First-principles data

crystal	space group	functional	result	lab value
Ba1 O9 Te4	C2/c, #15	revPBE	cell length a 20.910 Å; lattice parameter b 4.711 Å; c-axis lattice parameter 23.755 Å; lattice angle β 112.15 °	-
NaAsS2	P21/c	rVV10	cell length a 5.744 Å; lattice parameter b 11.468 Å; c-axis lattice parameter 5.643 Å; lattice angle β 90.02 °	-
wurtzite indium nitride	P63mc, #186	rVV10	cell length a 3.597 Å; c-axis lattice parameter 5.828 Å	a = 3.53, c = 5.69 Å
pyrite-type RuS2	Pa-3	PBE	cell length a 5.650 Å	a = 5.58 Å (pyrite)
Si2 Th3	P4/mbm, #127	PBEsol	cell length a 7.748 Å; c-axis lattice parameter 4.116 Å	a = 7.841, c = 4.166 Å (tetragonal)
ferroelectric sodium nitrite	-	rVV10	cell length a 3.492 Å; lattice parameter b 5.412 Å; c-axis lattice parameter 5.516 Å	a = 3.502, b = 5.379, c = 5.521 Å (30 K, diffraction, on the paper's own axes)
Ba5 In4 S7 Te4	Imm2, #44	PBE	cell length a 4.421 Å; lattice parameter b 39.710 Å; c-axis lattice parameter 7.467 Å	a = 4.376, b = 39.11, c = 7.345 Å (293 K, diffraction, on the paper's own axes)
Pt1 Te1	R-3m, #166	MS2	cell length a 3.956 Å; c-axis lattice parameter 19.865 Å	a = 3.963, c = 19.983 Å (ZrCl type, monoclinic structure described in idealised rhombohedral symmetry, hexagonal axes)